With r²SCAN+rVV10, we obtain for Ag12Cd5GaGdSe12Sn5Te12 (P1, No. 1) a bulk modulus of 43 GPa.
With r²SCAN, we obtain for HoNi4Tl (F-43m, No. 216) a bulk modulus of 149 GPa.
With r²SCAN, we obtain for Al7La6Pd16 (Fm-3m, No. 225) a bulk modulus of 102 GPa.
Calculations on Be7Co4Hf3Si (Fm-3m, No. 225) with r²SCAN yield a bulk modulus of 159 GPa.
Calculations on CaCu5-type Cu5Sr with r²SCAN yield a bulk modulus of 93 GPa.
With r²SCAN, we obtain for IrNi3S8 (P-3m1, No. 164) a bulk modulus of 54 GPa.
With r²SCAN, we obtain for Ni6Si6Y (P-4b2, No. 117) a bulk modulus of 183 GPa.
Calculations on Cs2Ca6Au2PbSb3 (I4mm) with r²SCAN+rVV10 yield a bulk modulus of 29 GPa.
With r²SCAN, we obtain for Na2Si2O5 (Pccn) a bulk modulus of 52 GPa.
Calculations on Cs2MnAl(CN)6 (Fm-3m) with r²SCAN+rVV10 yield a bulk modulus of 87 GPa.
Calculations on NdMo6S8 (R-3) with r²SCAN yield a bulk modulus of 92 GPa.
With r²SCAN+rVV10, we obtain for CdTe a bulk modulus of 42 GPa. Experimentally, it has a bulk modulus of 42 GPa (zincblende).
With r²SCAN+rVV10, we obtain for AsIn2LiTe2 (P-4m2, No. 115) a bulk modulus of 36 GPa.
Calculations on CHfN3Sc2Zr (R3m, No. 160) with r²SCAN yield a bulk modulus of 233 GPa.
With r²SCAN, we obtain for N2SiTi (Pmma, No. 51) a bulk modulus of 212 GPa.
With r²SCAN, we obtain for O8PSScZn (I-4m2, No. 119) a bulk modulus of 139 GPa.
Calculations on NaGeN (P63mc) with r²SCAN+rVV10 yield a bulk modulus of 81 GPa.
Calculations on olivine-type Mg2SiS4 (Pnma) with r²SCAN+rVV10 yield a bulk modulus of 62 GPa.
Calculations on Al2BeLiMgPTe4 (P2_1, No. 4) with r²SCAN yield a bulk modulus of 46 GPa.
Calculations on ZrAl3-type Pd3Tl with r²SCAN yield a bulk modulus of 150 GPa.
With r²SCAN+rVV10, we obtain for InSb2Se6 (P-31m) a bulk modulus of 31 GPa.
With r²SCAN, we obtain for Al13Ga8Li8Mg2N31SiSr8 (P1, No. 1) a bulk modulus of 127 GPa.
With r²SCAN, we obtain for La2N2S (C2/c) a bulk modulus of 91 GPa.
Calculations on TaP (P63/mmc) with r²SCAN yield a bulk modulus of 210 GPa. As measured, TaP (I41md) has a bulk modulus of 225 GPa (synchrotron XRD in a diamond anvil cell).